Simulation summary

| Formula | Symmetry | System | Functional | Computed energy band gap [eV] | measured |
|---|---|---|---|---|---|
| Sn5ZnO6 | Pm | two-dimensional structure, 2L | r²SCAN | 1.37 | - |
| W4Ni | Fmmm | - | GGA-PBE | 0.00 | - |
| CsKAgGaF6 | F-43m | - | PBE0@PBE | 5.30 | - |
| K4ZnP2 | R-3m | - | GGA-PBEsol | 1.02 | - |
| CaIn2(11-20) surface | P6_3/mmc | 9.7 Å slab | DFT-LDA | 0.00 | - |
| LaOI | P4/nmm | - | HSE | 4.56 | band gap = 4.82 eV (powder, diffuse reflectance) |
| AlTaO4 | Pbcn | - | PBE0@PBE | 5.96 | - |
| Al4PBi2Sb | I-42m | - | HSE | 1.14 | - |
| SnSSe | P-3m1 | two-dimensional structure, 2L | PBE0@PBE | 2.24 | SnSSe (alloy, P-3m1): band gap = 1.59 eV (nanostructure, diffuse reflectance) |
| AlGaPAs(010) surface | Pmc2_1 | 13.6 Å slab | PBEsol+D3 | 0.97 | - |
| Al5PAs4 | Imm2 | - | HSE06@PBE | 2.11 | - |
| Si2GeO6 | C222 | - | HSE06@PBE | 6.57 | - |